Calculations on LaBi3Te6 [C2/m] with DFT-r2SCAN yield a volume of 38 Å³ per atom.
Calculations on Ag8ScGa7O16 [C2/m, #12] with r2SCANh yield a volume of 12 Å³ per atom.
Calculations on Cd4GeS6 [Cc] with r2SCAN+rVV10 yield a volume of 23 Å³ per atom. In the lab, it shows a volume of 23.06 Å³/atom (293 K, diffraction).
With DFT-r2SCAN, we obtain for NASICON-type CsHf2(PO4)3 a volume of 15 Å³ per atom.
With r2SCAN+rVV10, we obtain for LiHf4N5 [I4/m, #87] a volume of 11 Å³ per atom.
With DFT-HSE06, we obtain for InTaO3 [C2/m, #12] a volume of 18 Å³ per atom.
Calculations on Co2NiSi2 [Pmma, #51] with DFT-r2SCAN yield a volume of 11 Å³ per atom.
With r2SCANh, we obtain for Sr16Y7Bi8SiO48 [P1, #1] a volume of 15 Å³ per atom.
With r2SCANh, we obtain for K4(CO3)2·3H2O [C2/c, #15] a volume of 12 Å³ per atom.
Calculations on defect chalcopyrite CdAl2S4 [I-4] with DFT-HSE06 yield a volume of 23 Å³ per atom. In the lab, it shows a volume of 22.82 Å³/atom (diffraction).
Calculations on Mg8HgBe7Te16 [I-4] with HSEsol yield a volume of 28 Å³ per atom.
With DFT-r2SCAN, we obtain for Mg2GaCr3S8 [R-3m, #166] a volume of 19 Å³ per atom.
Calculations on NbTc2As [Fm-3m, #225] with DFT-r2SCAN yield a volume of 15 Å³ per atom.
With HSE06+D3, we obtain for Ag2HgGeSe4 [I-4, #82] a volume of 26 Å³ per atom.
With r2SCAN+rVV10, we obtain for MgCdSe2 [Pna21] a volume of 27 Å³ per atom.
With DFT-r2SCAN, we obtain for SrSc17B36 [R-3m, #166] a volume of 10 Å³ per atom.
Calculations on La2SbH3 [P-3m1] with DFT-r2SCAN yield a volume of 19 Å³ per atom.
Calculations on Th2Pd2Au [P4/mbm, #127] with DFT-r2SCAN yield a volume of 23 Å³ per atom.
Calculations on orthorhombic calcium metastannate with DFT-HSE06 yield a volume of 12 Å³ per atom. In experiments on it, the volume is 12.42 Å³/atom (diffraction).
With r2SCANh, we obtain for Mg16HfGe8Si7N32 [Cm, #8] a volume of 11 Å³ per atom.
With DFT-r2SCAN, we obtain for Th2Ru12P7 [P-6, #174] a volume of 15 Å³ per atom.
With r2SCAN+rVV10, we obtain for GdBiSe3 [Pnma, #62] a volume of 27 Å³ per atom.
With DFT-r2SCAN, we obtain for LaAgAl2 [Cmcm, #63] a volume of 23 Å³ per atom.
Calculations on Ti4NbC4N [C2/m, #12] with DFT-r2SCAN yield a volume of 10 Å³ per atom.
Calculations on Ag2ZnGeTe4 [I-4] with r2SCAN+rVV10 yield a volume of 30 Å³ per atom.
With r2SCAN+rVV10, we obtain for PbTe3 [P4/mmm, #123] a volume of 33 Å³ per atom.
Calculations on ordered Hf0.875Ti0.125O2 [P2, #3] with DFT-r2SCAN yield a volume of 12 Å³ per atom.
Calculations on Bi2Mg4O9 [P-3c1, #165] with r2SCAN+rVV10 yield a volume of 11 Å³ per atom.
With DFT-r2SCAN, we obtain for ε-titanium(II) oxide a volume of 10 Å³ per atom. Experimentally, TiO (Fm-3m) has a volume of 9.11 Å³/atom (diffraction).
With HSE06+D3, we obtain for KTaOCl4 [C2, #5] a volume of 23 Å³ per atom.
With r2SCAN+rVV10, we obtain for Ag2SbSe3 [Pnma, #62] a volume of 23 Å³ per atom.
With HSEsol, we obtain for Cd5BeSe6 [C2, #5] (NM calculation) a volume of 26 Å³ per atom.